DFT results

| crystal | symmetry | case | functional | remark | result | observed |
|---|---|---|---|---|---|---|
| NbLaSe₄ | I4₁/a | - | DFT (r2SCAN) | - | calculated minimum direct energy gap 1.067 eV | - |
| HgSiF₆ | R3̄ | - | vdW-DF2 | - | CBM effective mass 0.65 m₀ | - |
| H₂InI₃Br₂ | P1 | - | PBEsol+D3(BJ) | doubtful | directional harmonic mean hole mass ⟨1/m_h*⟩⁻¹ 0.764 m₀ | - |
| Cu3NCl2I | Pm | - | AM05 | - | net magnetic moment μ 0.11 μB per atom | - |
| MgTi2O4 | Fd-3m | +1% biaxial strain in the (110) plane | PET-OMat-S (machine-learned potential) | without LO-TO splitting | highest optical phonon frequency at Γ 612 cm-1 | - |
| NbV3Pd8 | C2/m | - | DFT (r2SCAN) | - | atomic volume 14.5 A^3/atom | - |
| Ga₂InN₂As | P3m1 | under an applied pressure of 10 GPa | PET-OMat-S (machine-learned potential) | without LO-TO splitting | highest optical phonon frequency at Γ 657 cm-1 | - |
| GaAlMg₃S₆ | R3m | - | OFR2 | - | calculated bandgap 0.73 eV | - |
| ZrSi2-type HfSi₂ | - | - | AM05 | - | N(E) within ~0.2 eV of E_F 0.230 states/eV per atom | - |
| Ba2Hf3S8 | C2/m | - | DFT-PBEsol | - | θ_D from elastic constants 199.8 K | - |
| MoSrF₆ | P312 | - | DFT (LDA) | without LO-TO splitting | highest optical phonon frequency at Γ 633 cm-1 | - |
| MoVF₆ | R3̄ | - | DFT (r2SCAN) | - | maximum local spin moment 1.925 μB | - |
| TiZr₂GeO₈ | Imm2 | - | DFT (r2SCAN) | - | atomic volume 11.4 A^3/atom | - |
| ordered Hf₂.₅Zr₀.₅As₄ | I4̄ | - | r²SCAN+SOC | - | calculated bandgap 0.00 eV | - |
| FeS | P4/nmm | ε_[100] = +1%, uniaxial | rVV10 | - | wavenumber of the lowest-lying optical phonon at the Brillouin zone centre (negative if imaginary) 241.1 cm-1 | - |
| In₃CdRh₂ | Fmmm | - | DFT (r2SCAN) | - | average distance between Cd and its 4 nearest neighbours 2.760 Å | - |
| VP2 | C2/m | - | PET-OMAD-S (machine-learned potential) | - | enthalpy of formation -0.74 eV per atom | - |
| In₄NSb₃ | Pmm2 | - | DFT (r2SCAN) | - | mass density 5.987 g/cm3; average nearest-neighbour interatomic distance 2.504 Å; lattice parameter a 4.334 Å; cell length b 8.861 Å; c-axis lattice parameter 6.057 Å; average distance between Sb and its 4 nearest neighbours 2.820 Å | - |
| ordered In₀.₇₅Al₀.₂₅As₀.₂₅Sb₀.₇₅ | Cm | - | DFT-PBEsol | - | speed of sound (shear waves, polycrystal) 2.081 km/s; θ_D from elastic constants 218.9 K | - |
| Na₆OTe₂ | Fm3̄m | - | MACE-MPA-0 (machine-learned potential) | - | enthalpy of formation -1.02 eV per atom | - |
| ordered SrMgSi₀.₅Ge₀.₅ | Pmc2₁ | - | optPBE-vdW | - | θ_D from elastic constants 337.9 K | - |
| ordered Mg₀.₅Zn₀.₅O | P4/mmm | under an applied pressure of 10 GPa | DD-r²SCANH | - | calculated bandgap 4.92 eV | Mg0.5Zn0.5O (alloy, P63mc): band gap 4.5 eV (film) |
| SrHN | Cmcm | - | PET-MAD-S 1.6 (machine-learned potential) | - | wavenumber of the lowest-lying optical phonon at the Brillouin zone centre (negative if imaginary) 112.2 cm-1 | - |
| ScZr3 | P4/mmm | on the lattice of YZr3 | DFT (r2SCAN) | - | wavenumber of the lowest-lying optical phonon at the Brillouin zone centre (negative if imaginary) 87.21 cm-1; ρ_ph(300 K) in the ab plane 79.32 uOhm cm; e-ph resistivity at 300 K (I ∥ c) 108.2 uOhm cm; λ 0.887; electron mean free path at 300 K 1.927 nm | - |
| MnTe | Cmc21 | +1.2% biaxial strain in the (100) plane | DFT-PBEsol | - | maximum zone-centre phonon frequency ω_max of the modelled cell 199.1 cm-1; maximum local spin moment 4.142 μB; energy difference ΔE with respect to the unstrained lattice 1.372 meV/atom; mean in-plane stress σ_∥ (positive = tensile) 0.638 GPa | unstrained MnTe (NiAs type, P63/mmc): ordered moment 5 μB (for Mn) |
| Pb₂CsF₅ | I4/mmm | ε_[100] = +0.8%, uniaxial | PET-MAD-S 1.6+D3(BJ) (machine-learned potential) | - | energy difference ΔE with respect to the unstrained lattice 0.249 meV/atom; applied uniaxial stress (σ > 0 for tension) 0.543 GPa | - |
| YAlHfN2 | C2/m | - | optB88-vdW | doubtful: it includes the strain energy of another functional's geometry | enthalpy of formation -1.44 eV per atom | - |
| AlGa₂Ir₃ | P4/mmm | (001)-plane biaxial strain: +1.5% | DFT (LDA) | doubtful: the average over energy may be far from the value at the Fermi level itself, and can even change the other way | N(E) within ~0.2 eV of E_F 0.474 states/eV per atom | - |
| SrCaO2 | I41/amd | +3% uniaxial strain along [110] | DFT (r2SCAN) | - | ε(0) 24.6 | - |
| AlAsO₄ | P2/c | - | DFT-PBEsol | - | atomic volume 8.9 A^3/atom | AlAsO4 (P3121): volume 13.66 Å³/atom (diffraction) |
| ordered Rb₂NaP₀.₅As₀.₅ | P6̄m2 | - | hybrid DFT (HSE06) | - | calculated bandgap 0.71 eV | - |
| NaAgTiF6 | P312 | - | BEEF-vdW | doubtful | directional harmonic mean hole mass ⟨1/m_h*⟩⁻¹ 9.136 m₀ | - |